Within r2SCAN, barium superoxide (Ba(O2)2) in C2/c is found to have a formation energy of -1.21 eV/atom.
Within r²SCAN+U+rVV10, MnTaOF5·4H2O in P21 is found to have a formation energy of -1.96 eV/atom.
MgInGaTe4 in I-4 was studied in r2SCAN, where its formation energy equals -0.62 eV/atom.
Within r2SCAN, Fe3Ir in P63/mmc is found to have a formation energy of 0.00 eV/atom.
Within r2SCAN, Co3Al3Si4 in Im-3m is found to have a formation energy of -0.35 eV/atom.
InGa7N8 in Cm was studied in r²SCAN+rVV10, where its formation energy equals -0.61 eV/atom.
Within r²SCAN+rVV10, Th2Ga in I4/mcm is found to have a formation energy of -0.41 eV/atom.
Within r²SCAN+rVV10, BaRhSb2 in Cmcm is found to have a formation energy of -0.89 eV/atom.
Mg2CrRh5B2 in P4/mbm was studied in r2SCAN, where its formation energy equals -0.51 eV/atom.
Within r2SCAN, ZrBeAsP in Cc is found to have a formation energy of -0.62 eV/atom.
Within r2SCAN, Ca5Bi3O in I4/mcm is found to have a formation energy of -1.54 eV/atom.
Zn2Ge2AsP3 in C2 was studied in r²SCANh, where its formation energy equals -0.28 eV/atom.
Within HSE06, Ba8La15WO32 in R-3m is found to have a formation energy of -3.14 eV/atom.
LaTeS in P4/nmm (no spin) was studied in r²SCAN+rVV10, where its formation energy equals -1.90 eV/atom.
Experiment gives Pb3O4 (P42/mbc) a formation enthalpy of -734.7 kJ/mol (tetragonal, 298 K). Within r²SCAN+rVV10, Pb3O4 in P42/mbc is found to have a formation energy of -1.19 eV/atom.
Y2Co3Si5 in C2/c was studied in r2SCAN, where its formation energy equals -0.71 eV/atom.
GaAlSb2 in P-4m2 was studied in r²SCAN+rVV10, where its formation energy equals -0.22 eV/atom.
Cd7Be8SnO16 in I-4 was studied in r²SCANh, where its formation energy equals -1.97 eV/atom.
Within r2SCAN, Sr2Ti3Nb4O18 in P21/c is found to have a formation energy of -3.16 eV/atom.
As measured, Ca2V2O7 (P-1) has a formation enthalpy of -3083 kJ/mol (298 K, Kubaschewski's thermochemical tables). Within HSE06, calcium pyrovanadate (Ca2V2O7) in P-1 is found to have a formation energy of -2.86 eV/atom.
Within r2SCAN, CuPtS2 in C2/m is found to have a formation energy of -0.26 eV/atom.
Ba3CrO6 in Cmc21 was studied in r2SCAN, where its formation energy equals -2.64 eV/atom.
Within r2SCAN, Li9Ag4 in Fmm2 is found to have a formation energy of -0.12 eV/atom.
Zr2ZnSb3 in P-4m2 was studied in r2SCAN, where its formation energy equals -0.59 eV/atom.